First-principles data

## monoclinic tungsten titanium vanadium carbide (WTi2VC4) [C2/m, no. 12]
hybrid DFT (HSE06) results
density of states within about 0.2 eV of the Fermi level: 0.307 states/eV per atom

## tetragonal calcium iridium palladium germanide (Ca2Ir3PdGe4) [P-4m2, no. 115]
optPBE-vdW results
density of states within about 0.4 eV of the Fermi level: 0.532 states/eV per atom

## tetragonal intermetallic AgCu6 [I4/mmm, no. 139], Pt(Ag), substitution level 1/5
DFT (PBEsol) results
density of states within about 0.4 eV of the Fermi level: 0.290 states/eV per atom

## tetragonal Cs2UI5Br [I4mm, no. 107]
DFT (PBEsol) results
largest spin moment on one atom: 1.960 μB
energy of mixing from Cs2UBr6 and Cs2UI6 in the Fm-3m structure: 1.161 meV/atom

## rhombohedral yttrium palladium boride (Y2Pd6B) [R-3m, no. 166]
PET-MAD-S 1.6 (machine-learned potential) results
remark: doubtful
volume: 16.2 Å³ per atom

## tetragonal intermetallic SrPtAl6 [P4/mmm, no. 123]
v2-sregTM results
density of states within about 0.4 eV of the Fermi level: 0.294 states/eV per atom

## trigonal intermetallic Co7Ag5Cu2 [P3m1, no. 156]
optB86b-vdW results
density of states within about 0.4 eV of the Fermi level: 0.789 states/eV per atom
spin polarisation near the Fermi level: -58.74 %
largest spin moment on one atom: 1.735 μB

## SrSiO3 [Pm-3m], Bi substituting for Sr, 1 in 8
TASK results
remark: doubtful
net spin moment of the cell: 0.474 μB
largest spin moment on one atom: 0.189 μB

## 2H-ScCuO2 [P63/mmc], Pb substituting for Cu, 1 in 8
DFT (PBEsol) results
calculated widest gap near the Fermi level: 1.142 eV
calculated gap between filled and empty levels: 0.000 eV
observed: undoped ScCuO2 (phase not stated): optical gap 3.3 eV

## HfTiSSe3 [C2/m]
r2SCAN+D3(BJ) results
mean spacing of the layers: 6.056 Å

## UBi2 [P4/nmm], (100) surface, 4.4 Å film
DFT (PBEsol) results
remark: not the ground state
work function: 4.56 eV

## monoclinic rubidium mercury bromide (RbHgBr3) [C2/m, no. 12], (001) slab, 5.1 Å thick film
DFT (PBEsol) results
electron affinity: 3.75 eV

## TiCrC [P-62m], B substituting for C (9-fold site), 1 in 9
DFT (r2SCAN) results
lattice constant a: 5.915 Å
lattice constant c: 3.049 Å
mean distance from the doped site to its 9 nearest neighbours: 2.344 Å
change in volume per atom: 1.004 %

## tetragonal strontium palladium telluride (SrPdTe) [I41md, no. 109]
hybrid DFT (HSE06) results
calculated smallest direct gap: 0.970 eV
hole mass (harmonic mean over directions): 0.402 m_e

## orthorhombic intermetallic Y2Au [Pnma, no. 62]
PET-OMAD-S (machine-learned potential) results
volume: 25.4 Å³ per atom
observed: volume 26.05 Å³/atom (293 K, diffraction)

## orthorhombic rhodium platinum boride (RhPt2B) [Pmmn, no. 59], Pt(Rh) (q = 0), 32-atom supercell, referenced to the pure elements
PET-MAD-S 1.6 (machine-learned potential) results
formation energy: 0.05 eV

## monoclinic SbSe2 [C2/m, no. 12]
r2SCAN+D4 results
calculated band gap: 0.95 eV

## ZrSn2S2Se4 [Cm], sheet, 1 layer
rVV10 results
remark: doubtful: the gap is so narrow that the bands may be inverted
hole mass (harmonic mean over directions): 0.260 m_e

## rhombohedral Cd4ZnSe2Te3(11-20) [R3m, no. 160], 4.4 Å thick film
PET-OMat-S+D3(BJ) (machine-learned potential) results
surface energy: 0.34 J/m²

## hexagonal potassium silver gold telluride (K2AgAuTe2) [P-6m2, no. 187], (11-20) slab, 9.4 Å thick film
DFT (r2SCAN) results
surface energy: 0.32 J/m²

## hexagonal intermetallic TaWCo4 [P63mc, no. 186]
EAM (force field) results
bulk modulus: 207 GPa

## AgBSe2, neutral Ag vacancy in a sheet, 32-atom cell, from the pure elements
DFT (LDA) results
remark: doubtful: it includes the strain energy of another functional's geometry
formation energy: 0.90 eV

## NbMo2Se4Te2 [Cm], sheet, 2 layers
DFT (r2SCAN) results
density of states within about 0.2 eV of the Fermi level: 0.566 states/eV per atom

## rhombohedral intermetallic PdAu2Sn3 [R-3c, no. 167], Ni(Pd), substitution level 1/4
r2SCAN+rVV10 results
density of states within about 0.4 eV of the Fermi level: 0.352 states/eV per atom

## monoclinic ScSeS(110) [C2/m, no. 12], 14.5 Å thick film
DFT (r2SCAN) results
ionization potential: 4.45 eV

## monoclinic intermetallic CrRu2(100) [C2/m, no. 12], 9.3 Å thick film
hybrid DFT (HSE06) results
remark: doubtful: it includes the strain energy of another functional's geometry
surface energy: 2.92 J/m²

## tetragonal sodium silver chloride (NaAg2Cl3) [I4/mmm, no. 139], (100) slab, 9.7 Å thick film
AM05 results
electron affinity: 3.38 eV

## tetragonal Ba2Ca2As2O [I4/mmm, no. 139], S(As), substitution level 1/10
optB88-vdW results
remark: doubtful: it includes the strain energy of another functional's geometry
substitution energy: -1.11 eV

## tetragonal Heusler Rh2CoSb
DFT (LDA) results
density of states within about 0.2 eV of the Fermi level: 0.894 states/eV per atom
mean Fermi velocity: 2.572 10⁵ m/s
spin polarisation near the Fermi level: -53.60 %
largest spin moment on one atom: 1.564 μB
observed: ordered moment 2.24 μB (tetragonal D022 Heusler, single crystal, for Co, 10 K, single-crystal neutron diffraction)

## orthorhombic tin germanide (SnGe3) [Pmm2, no. 25], (110) slab, 10.6-Å-thick slab passivated with hydrogen
DFT (r2SCAN) results
distance between the film's outermost nuclei other than H: 9.449 Å
shortest distance between two atoms other than H: 2.432 Å

## triclinic zirconium nitride (Zr5N2) [P-1, no. 2], Ti(Zr) (site 2 of 3), substitution level 1/20
r2SCAN+SOC results
density of states within about 0.4 eV of the Fermi level: 0.633 states/eV per atom

## trigonal intermetallic Pt2In3 [P-3m1, no. 164], Fe(In) (6-fold site), Fe doping level: 11.1%
DFT (r2SCAN) results
density of states within about 0.4 eV of the Fermi level: 0.302 states/eV per atom
spin polarisation near the Fermi level: -20.82 %
net spin moment of the cell: 3.59 μB
largest spin moment on one atom: 3.435 μB